Calculated properties

Within SevenNet-0 (machine-learned potential), Ga3Pd2RhSc3 (P-62m) is found to have a lowest Γ-point phonon frequency excluding acoustic modes (imaginary reported as negative) of 80.41 cm-1.
Within hybrid DFT (HSE06), BaAgSbSe3 (P21/m) is found to have an electron effective mass m* of 0.27 m₀.
AgAlTe2 (P-4m2) was studied in PET-OMat-S+D3(BJ) (machine-learned potential), where its volume per atom equals 30.1 Å^3/atom. In the lab, AgAlTe2 (I-42d) shows a volume of 29.31 Å³/atom (diffraction).
Within DFT (r2SCAN), F at the N position (FN) in anti-NiAs-type NNb (5.56% F doping) is found to have a lattice parameter a of 2.975 Å, a unit-cell edge length c of 5.625 Å, a mean dopant-site bond length (CN = 6) of 2.320 Å and a relative change in mean atomic volume of 1.157 %.